DFT results

## CuBe2O2F (space group No. 166)
r²SCAN results
modulus of elasticity in shear: 96 GPa
E: 242 GPa

## HfO2: monoclinic HfO2 with 2 F and 1 Ti added, and 1 Hf and 1 O removed, structure a39395
r²SCAN results
energy change from the start: -1.02 eV

## sodium yttrium chloride (space group No. 163)
r2SCAN+rVV10 results
D_calc: 2.48 g cm⁻³
decomposition energy (negative if stable): 12 meV/atom
energy of cohesion: 3.92 eV per atom

## KZnSb (space group No. 194)
GGA-PBE results
D_calc: 3.87 g cm⁻³
decomposition energy (negative if stable): -93 meV/atom
energy of cohesion: 1.97 eV per atom

## trigonal lanthanum(III) fluoride
r²SCAN results
cell volume per atom: 14 Å^3/atom
measured: volume 13.69 Å³/atom (diffraction)

## TiSiSe (space group No. 62)
HSE results
calculated band gap Eg: 0.0 eV

## potassium bromate (space group No. 160)
r²SCAN results
ΔEf: -0.7 eV per atom
measured: formation enthalpy -360.2 kJ/mol (298 K)

## ⅔ P + ⅓ Cl on Ge(111) at +1.2% strain
GGA-PBEsol results
ΔE of the grafting reaction: 0.357 eV per site